[HSE06 hybrid DFT] PbS (lead sulfide), (001)-cut slab, roughly 15 Å in thickness, outermost Pb sites occupied by Cd: calculated smallest direct gap = 1.214 eV
[DFT (PBEsol)] antifluorite K2O (space group Fm-3m): calculated smallest direct gap = 2.415 eV
[DFT (PBEsol)] Ge3Si (space group P3m1), (11-20) surface, 7.9 Å film, hydrogen-capped: calculated smallest direct gap = 1.722 eV
[PBE0@PBE] 3R-MoSe2 (space group R3m), sheet, 2 layers: calculated smallest direct gap = 2.768 eV; vs expt.: bulk MoSe2 (P63/mmc): smallest direct gap 1.54 eV (spectroscopic ellipsometry)
[HSE06 hybrid DFT] YAl2N3 (yttrium aluminum nitride) (space group Cmc21), (110) surface plane, 15.0 Å thick film: calculated smallest direct gap = 3.010 eV
[HSE06@PBE] Nb2O5 (niobium oxide) (space group Pmmn), (010) surface plane, 12.9 Å thick film: calculated smallest direct gap = 4.220 eV; vs expt.: bulk Nb2O5 (orthorhombic, Pbam): band gap 3.5 eV
[DFT (PBEsol)] Hg4S2SeTe (space group Cm), (010) surface, 6.5 Å film: calculated smallest direct gap = 0.780 eV
[HSE06@PBE] LaSH(100) surface (space group P4/nmm), 8.1 Å thick film: calculated smallest direct gap = 2.245 eV
[HSEsol] ZrGeO4(100) surface (space group I-4m2), 7.7 Å thick film: calculated smallest direct gap = 4.594 eV
[HSE06@PBE] Sn4Se5S3 (space group Cm), sheet, 1 layer: calculated smallest direct gap = 1.492 eV
[HSE06@PBE] B1 BaO: calculated smallest direct gap = 3.633 eV; vs expt.: smallest direct gap 3.98 eV (NaCl type, single crystal, 2 K, direct gap at X point)
[HSE06 hybrid DFT] orthorhombic InS(001) surface, 7.9 Å thick film: calculated smallest direct gap = 2.183 eV; vs expt.: bulk InS (Pnnm): smallest direct gap 2.44 eV (single crystal, 300 K, optical measurements)
[PBE+D3(BJ)] ordered In0.5Ga0.5S (space group P-3m1), two-dimensional (2D) nanosheet, 2-layer stack: calculated smallest direct gap = 1.609 eV
[PBE0@PBE] BP, (110) film, about 11 Å thick: calculated smallest direct gap = 2.590 eV
[RPBE+D3] InGaNAs(11-20) surface (space group P3m1), 3.7 Å thick film: calculated smallest direct gap = 1.504 eV
[HSE06@PBE] ZrSnS4 (space group Imma) (remark: doubtful: the step to a band edge, which was taken from another method's bands, may not hold here): calculated smallest direct gap = 1.200 eV
[PBE0@PBE] InGaSe2 (space group P3m1), sheet, 1 layer: calculated smallest direct gap = 3.113 eV
[PBEsol+D3(BJ)] cubic GaP(110) surface, 7.7 Å thick film: calculated smallest direct gap = 1.712 eV; vs expt.: bulk GaP (F-43m): smallest direct gap 2.78 eV (E0 end point of the alloy series)
[DFT (PBEsol)] periclase (MgO), (001) surface plane, 8.4 Å thick film: calculated smallest direct gap = 3.631 eV; vs expt.: bulk MgO (rock-salt, Fm-3m): band gap 8.0 eV (approximate value)
[HSE06@PBE] MoSeTe (space group P63mc): calculated smallest direct gap = 1.775 eV
[GLLB-SC] Al2O3 (aluminum oxide), (100)-cut slab, ca. 12 Å thick: calculated smallest direct gap = 8.063 eV
[DFT-LDA] CuInPI(11-20) surface (space group R3m), 14.5 Å thick film: calculated smallest direct gap = 0.802 eV
[HSE06@PBE] wurtzite ZnSe (space group P63mc): calculated smallest direct gap = 2.431 eV; vs expt.: band gap 2.8 eV (wurtzite, 300 K, direct)
[LDA (VWN)] CdPb3O4 (cadmium lead oxide) (space group P4mm): calculated smallest direct gap = 1.524 eV